Calculated properties

When Bi<sub>8</sub>O<sub>8</sub>Te<sub>3</sub>S (space group P4/mmm) is calculated with SCAN, the DOS within ~0.4 eV of E<sub>F</sub> is 0.035 states/eV per atom. We ran HSE06 on Ba<sub>3</sub>CaRu<sub>2</sub>Se<sub>9</sub> (space group P-3m1) (remark: doubtful: it includes the strain energy of another functional's geometry) and found that its ΔE<sub>f</sub> is -1.00 eV atom⁻¹. We ran HSE06 on FeSeO (space group P2<sub>1</sub>/c) (at p = 20 GPa) and found that its computed bandgap energy is 2.92 eV. When CrSbF<sub>6</sub> (space group R-3) is calculated with HSE03, the computed bandgap energy is 4.02 eV. We ran LDA on Mg<sub>3</sub>MoO<sub>6</sub> (space group C2/m) (remark: doubtful: it includes the strain energy of another functional's geometry) and found that its ΔE<sub>f</sub> is -2.76 eV atom⁻¹. When Sr2CaCoS6 (space group P21/c) is calculated with PET-OMat-S (machine-learned potential), the volume is 22.2 A^3/atom. When Cr<sub>8</sub>Al (space group I4/mmm) (uniaxial [001] strain of +0.5%) is calculated with PBEsol, the DOS within ~0.2 eV of E<sub>F</sub> is 0.738 states/eV per atom, the total energy per atom referenced to zero strain is 0.371 meV atom⁻¹ and the uniaxial normal stress (compression negative) is 2.054 GPa. We ran WC on YNaSn<sub>2</sub>S<sub>4</sub> (space group P2/m) and found that its computed min. direct gap is 0.730 eV. When SnW<sub>3</sub>Se<sub>5</sub>Te<sub>3</sub> (space group P3m1) (at the lattice parameters of VW<sub>3</sub>Se<sub>5</sub>Te<sub>3</sub>) is calculated with r²SCAN+rVV10, the DOS within ~0.4 eV of E<sub>F</sub> is 0.438 states/eV per atom. We ran PBEsol on Pt<sub>4</sub>Cd<sub>3</sub>Al (space group I4/mmm) (at the lattice parameters of Pt<sub>4</sub>Zn<sub>3</sub>Al) and found that its C33 is 421.3 GPa, its C44 is 147.7 GPa, its ν<sub>VRH</sub> is 0.364, its v<sub>L</sub> (polycrystal) is 5.312 km/s, its polycrystalline transverse sound velocity is 2.453 km/s and its θ<sub>D</sub> from the mean sound velocity is 341.2 K. When rhombohedral graphite (carbon) is calculated with LDA, the volume is 8.6 A^3/atom. When it is measured, the volume is 8.74 Å³/atom (diffraction). We ran PBEsol on TiCu<sub>3</sub> (space group Pm-3m) and found that its volume is 12.9 A^3/atom.